DFT results

Compound & Symmetry & Case & Functional & Remark & Result & experiment \\
\hline
Ti$_3$TaMo$_8$(001) & Immm & 14.3 Å thick layer & r²SCAN & - & calculated band gap 0.00 eV & - \\
HfZrPd$_2$Ge$_2$ & Pmn2$_1$ & - & r2SCAN+D3(BJ)+SOC & - & energy of mixing from ZrPdGe and HfPdGe in the Pnma structure 0.369 meV/atom & - \\
Ga$_8$TeSe$_5$S$_2$ & P1 & phosphorus-for-sulfur substitution (PS) (site 1 of 2), 1 out of 4 & B1WC & - & calculated widest gap near the Fermi level 0.912 eV; calculated gap between filled and empty levels 0.000 eV & - \\
Ga4Al4NP7 & Cm & - & AK13 & - & calculated widest gap near the Fermi level 1.076 eV; calculated gap between filled and empty levels 1.076 eV & - \\
NbSi$_4$C$_5$ & P3m1 & neutral missing silicon atom (VSi) (site 4 of 4), pure-element reservoirs, 70-atom supercell & MS1 & doubtful: it includes the strain energy of another functional's geometry & defect formation energy 7.38 eV & - \\
SrIr$_2$GaSn & P4/nmm & neutral carbon interstitial defect (C$_\text{i}$), pure-element reservoirs, 30-atom supercell & HSE06 & doubtful: it includes the strain energy of another functional's geometry & defect formation energy 2.18 eV & - \\
Hg2Zn4SeTe5 & P3m1 & - & revM06 & - & calculated widest gap near the Fermi level 2.199 eV; calculated gap between filled and empty levels 2.199 eV & - \\
InGa$_2$As$_2$Sb(100) & Imm2 & 8.4 Å thick layer & PBEsol+D3 & - & ionization potential 4.67 eV & - \\
β-AgAlO$_2$ & - & boron-for-aluminum substitution (BAl), 1 out of 8 & PBEsol & - & calculated widest gap near the Fermi level 0.733 eV; calculated gap between filled and empty levels 0.733 eV & undoped AgAlO2 (Pna21): band gap 2.95 eV (powder) \\
chalcopyrite copper gallium sulfide & #122 & substitutional boron impurity at the copper site, 1 in 8 & r²SCAN & - & substitution energy 3.87 eV & - \\
2H-YCuO$_2$ & P6$_3$/mmc & nickel-for-copper substitution (NiCu), 1 out of 8 & r²SCAN & - & lattice constant a 3.534 Å; lattice constant c 11.34 Å; mean distance from the doped site to its 2 nearest neighbours 1.792 Å; change in volume per atom -0.083 % & - \\
SrAu$_2$Sn$_2$(010) & P2$_1$/m & 4.6 Å thick layer & r²SCAN & - & work function 3.52 eV & - \\
Hf$_2$TiN$_3$(100) & P2$_1$/m & 10.8 Å thick layer & HSE06 & - & work function 3.96 eV & - \\
IrRhCo$_2$Al$_4$ & P4/mmm & - & vdW-DF-cx & - & density of states within about 0.4 eV of the Fermi level 0.380 states/eV per atom; spin polarisation near the Fermi level 5.18 %; largest spin moment on one atom 0.221 μB & - \\
PoO$_2$ & Fm$\bar{3}$m & bismuth-for-polonium substitution (BiPo), 1 out of 16 & r²SCAN & - & lattice constant a 5.457 Å; mean distance from the doped site to its 8 nearest neighbours 2.379 Å; change in volume per atom 0.211 % & - \\
Au3Cu & P63/mmc & (0001) surface, 11.7 Å film & SevenNet-l3i5 (machine-learned potential) & - & surface energy 0.70 J/m² & - \\
chalcopyrite ZnGeAs$_2$ & - & nickel-for-zinc substitution (NiZn), with 6.25% nickel & r²SCAN & doubtful: the moment doesn't fit the electron count, so bands are partly filled on this k-mesh & net spin moment of the cell 1.418 μB; largest spin moment on one atom 0.803 μB & - \\
Pb2SnBr6 & R-3m & neutral Pb-on-Br antisite (site 2 of 3), 36-atom cell, from the pure elements & SCAN+rVV10 & doubtful: it includes the strain energy of another functional's geometry & defect formation energy 3.74 eV & - \\
Pd$_2$AuSn & P4/mmm & - & AM05 & - & density of states within about 0.4 eV of the Fermi level 0.505 states/eV per atom & - \\
CoNi2Zn & R-3m & (10-10) surface, 5.8 Å film & LDA & - & density of states within about 0.2 eV of the Fermi level 1.213 states/eV per atom; spin polarisation near the Fermi level -59.82 %; largest spin moment on one atom 1.805 μB & - \\
TaWMo$_2$Ge$_4$Si$_4$ & Imm2 & - & r²SCAN & - & energy of formation -0.19 eV per atom & - \\
Se$_3$S$_5$ & P1 & - & rev-vdW-DF2 & - & energy of mixing from Se and S in the C2221 structure 24.96 meV/atom & - \\
Pt$_5$Au(110) & P4/mmm & 7.9 Å thick layer & HSE06 & - & density of states within about 0.2 eV of the Fermi level 0.849 states/eV per atom & - \\
TiNbZn$_4$ & F$\bar{4}$3m & neutral boron interstitial defect (B$_\text{i}$), pure-element reservoirs, 24-atom supercell & r2SCAN+SOC & - & defect formation energy 1.23 eV & - \\
Ca$_4$BiTe$_2$I(100) & I4/mmm & 15.8 Å thick layer & LDA & - & electron affinity 3.27 eV & - \\
Cd$_2$HgSe$_2$Te & Cm & - & r²SCAN & - & energy of formation -0.53 eV per atom & - \\
CaAg$_2$S$_2$ & P$\bar{3}$m1 & - & LDA & - & mean electron mass 0.14 electron masses & - \\
Mn$_3$Ge & Pm$\bar{3}$n & - & r²SCAN & doubtful & longitudinal speed of sound in a polycrystal 4.810 km/s; transverse speed of sound in a polycrystal 2.744 km/s; elastic Debye temperature 369.2 K & - \\
Ga$_3$AlSb$_4$ & C222$_1$ & tin-for-antimony substitution (SnSb) (next to 4 Ga), 1 out of 16 & PET-OMAD-S (machine-learned potential) & - & substitution energy 0.64 eV & - \\
CaAg$_2$GeF$_8$(010) & Cmmm & 11.4 Å thick layer & r²SCAN & - & surface energy 0.11 J/m² & - \\
VMo$_8$(100) & I4/mmm & 9.3 Å thick layer & r²SCAN & - & density of states within about 0.2 eV of the Fermi level 0.842 states/eV per atom & - \\
Ba$_5$V$_5$O$_{14}$ & P$\bar{3}$m1 & yttrium-for-barium substitution (Y$_\text{Ba}$) (9-fold site), 1 out of 5 & r²SCAN & doubtful & density of states within about 0.4 eV of the Fermi level 0.299 states/eV per atom; spin polarisation near the Fermi level 29.10 %; net spin moment of the cell 4.887 μB; largest spin moment on one atom 1.958 μB & - \\